Calculated properties

At the LDA level, KLiZrF6 (space group P312) shows an ε∞ (isotropic average) of 2.040, an isotropically averaged refractive index n(λ → ∞) of 1.428, a ne − no of -0.034 and a softest optical mode frequency at q = 0 (negative if unstable) of 84.56 cm-1.

Experiment gives Y2O3 (Ia-3) a volume of 14.89 Å³/atom (diffraction). At the SOGGA level, monoclinic Y2O3 (space group C2/m) shows an atomic volume of 13.4 Å^3/atom.

When CaTe (Fm-3m) at ambient pressure is measured, the volume is 31.93 Å³/atom (diffraction). According to r²SCAN+rVV10, CaTe (space group Pm-3m) (at 1.5 GPa) has an atomic volume of 28.9 Å^3/atom.

According to PET-MAD-S 1.6 (machine-learned potential), Rh2AgSn (space group Fm-3m) has an atomic volume of 16.0 Å^3/atom.

At the HSE06 level, Hf3TiRh4As4 (space group P-43m) shows an atomic volume of 17.8 Å^3/atom.

According to LDA, B2NP (space group Pmn21) (remark: doubtful) has an electron effective mass of 0.67 mₑ.

At the SOGGA level, tetrafluorogermane (space group I-43m) (4 GPa) shows a calculated direct band gap of 5.605 eV.

According to r²SCAN+rVV10, CaMg2Sb2 (space group P-3m1) (ε_[11-20] = +1.5%, uniaxial) has a calculated direct band gap of 1.865 eV.